{"formula": "Co4Cr5V", "sg": "P4/mmm", "xc": "revPBE", "magnetic moment [μB/atom]": 1.11}
{"formula": "CaCoCrO4", "sg": "Pnma", "xc": "r2SCAN", "magnetic moment [μB/atom]": 0.00}
{"formula": "AsNiTm", "sg": "F-43m", "case": "cell parameters taken from TmNiSb", "xc": "PBEsol", "magnetic moment [μB/atom]": 0.58}
{"formula": "MnRh", "sg": "Pm-3m", "case": "+1% biaxial strain in the (001) plane", "xc": "PBE", "magnetic moment [μB/atom]": 2.02}
{"formula": "L12 PtNi3", "sg": "Pm-3m", "xc": "PBE", "magnetic moment [μB/atom]": 0.62, "observed": "saturation moment per atom = 0.38 μB (Cu3Au type (L1_2), ordered, annealed, ordered; extrapolated to 0 K)"}
{"formula": "FeNi", "sg": "R-3m", "xc": "PBEsol", "magnetic moment [μB/atom]": 1.55, "observed": "FeNi (alloy, Fm-3m): saturation moment per atom = 1.64 μB (magnetic induction)"}
{"formula": "F5KNaV", "sg": "Cmcm", "xc": "r2SCAN", "magnetic moment [μB/atom]": 0.25}
{"formula": "CdCu5O6", "sg": "P3m1", "case": "8 GPa", "xc": "LDA", "remark": "doubtful", "magnetic moment [μB/atom]": 0.00}
{"formula": "AlMn8Nb3", "sg": "P3m1", "case": "biaxially strained by -1% in the (0001) plane", "xc": "PBE", "magnetic moment [μB/atom]": 0.09}
{"formula": "Ti4Ir5Ni", "sg": "P4/mmm", "xc": "r2SCAN+rVV10", "remark": "doubtful", "magnetic moment [μB/atom]": 0.04}
{"formula": "Bi2MnO6Sn", "sg": "Cm", "xc": "HSE06", "magnetic moment [μB/atom]": 0.49}
{"formula": "Fe4Ni", "sg": "I4/mmm", "xc": "revPBE", "magnetic moment [μB/atom]": 2.15, "observed": "Fe0.8Ni0.2 (alloy): saturation moment per atom = 2.22 μB"}
{"formula": "BIr3Li3Ti2", "sg": "R3m", "xc": "PBEsol", "magnetic moment [μB/atom]": 0.02}
{"formula": "InVCSn", "sg": "P3m1", "case": "at 1 GPa", "xc": "PBE", "magnetic moment [μB/atom]": 0.13}
{"formula": "Ba3FeO6Ru", "sg": "R-3c", "xc": "r2SCAN", "magnetic moment [μB/atom]": 0.55}
{"formula": "F5Fe2LiO", "sg": "Pc", "xc": "r2SCAN", "magnetic moment [μB/atom]": 0.00}
{"formula": "TiFeO3", "sg": "R3c", "case": "on the lattice of ScFeO3", "xc": "WC", "magnetic moment [μB/atom]": 0.80}
{"formula": "BiFeO3", "sg": "R3m", "case": "at 4 GPa", "xc": "r2SCAN", "magnetic moment [μB/atom]": 0.82, "observed": "BiFeO3 (perovskite): saturation moment per atom = 0.01 μB (in a saturating field, 5 K, weak ferromagnetism of canted antiferromagnet, epitaxial film, SQUID magnetometry)"}
{"formula": "AuGa6Gd2Si4", "sg": "R-3m", "xc": "PBE+U", "magnetic moment [μB/atom]": 1.11}
{"formula": "Hf3N5V2", "sg": "Immm", "xc": "r2SCAN", "magnetic moment [μB/atom]": 0.46}
{"formula": "BaO6Ru2Sr", "sg": "Amm2", "xc": "revPBE", "magnetic moment [μB/atom]": 0.11}
{"formula": "Co3Fe4Mn", "sg": "Pm", "case": "-0.5% uniaxial strain parallel to [001]", "xc": "PBE", "magnetic moment [μB/atom]": 2.17}
{"formula": "Eu2Cu3As4", "sg": "Ibam", "xc": "PBE+U", "magnetic moment [μB/atom]": 1.55}
{"formula": "Fe2MnNi7Pt2", "sg": "Pmmm", "xc": "SCAN", "magnetic moment [μB/atom]": 1.36}
{"formula": "F11LiSrV2", "sg": "I4/m", "xc": "r2SCAN", "magnetic moment [μB/atom]": 0.00}
{"formula": "CoHfSi", "sg": "F-43m", "xc": "LDA", "magnetic moment [μB/atom]": 0.16}
{"formula": "GePt4V", "sg": "P-6m2", "case": "biaxially strained by -2.4% in the (0001) plane", "xc": "AM05", "magnetic moment [μB/atom]": 0.17}
{"formula": "As2Mn2Sr", "sg": "P-3m1", "case": "+2% equibiaxial strain in (0001), other strain components zero", "xc": "r2SCAN", "remark": "not the ground state", "magnetic moment [μB/atom]": 1.70}
{"formula": "BiCo3O8", "sg": "R-3m", "xc": "PBE", "magnetic moment [μB/atom]": 0.17}
{"formula": "CoBr2", "sg": "P-3m1", "xc": "PBE", "magnetic moment [μB/atom]": 1.00}
{"formula": "MnSnSe3", "sg": "R3", "case": "+2% uniaxial strain along [0001]", "xc": "PBE", "magnetic moment [μB/atom]": 0.70}
{"formula": "FeCoPdNi", "sg": "Pmmm", "xc": "PBEsol", "magnetic moment [μB/atom]": 1.40, "observed": "Fe0.25Co0.25Ni0.25Pd0.25 (alloy, Fm-3m): saturation moment per atom = 1.458 μB (50 K, isothermal magnetization curve)"}